Simulation summary

## Ni3Pd3InSn (Pmm2)
r2SCAN meta-GGA results
average volume per atom: 15.8 Å³ per atom

## InGa2Al3P6 (Cm, #8), +0.8% uniaxial strain along [001]
SevenNet-l3i5 (machine-learned potential) results
average volume per atom: 21.7 Å³ per atom

## Y3NbO7 (Cmmm, #65), at 10 GPa
PET-MAD-S 1.6 (machine-learned potential) results
average volume per atom: 12.7 Å³ per atom

## vacancy-ordered double perovskite cesium hafnium chloride
DFT (PBEsol) results
average volume per atom: 30.6 Å³ per atom

## Al2SiO5 (C2/c, #15)
r2SCAN meta-GGA results
average volume per atom: 8.4 Å³ per atom
observed: Al2SiO5 (P-1): volume = 9.13 Å³/atom (diffraction)

## corundum-type Ti2O3 (R-3c)
DFT (PBEsol) results
average volume per atom: 10.2 Å³ per atom
observed: volume = 10.44 Å³/atom (diffraction)

## Nb2CrSe4 (C2/m, #12)
BLYP results
remark: doubtful
average volume per atom: 20.6 Å³ per atom
observed: volume = 19.17 Å³/atom (diffraction)

## GeSiC2 (P3m1, #156), P3m1 order with 25% unlike pairs
PET-MAD-S 1.6 (machine-learned potential) results
average volume per atom: 11.1 Å³ per atom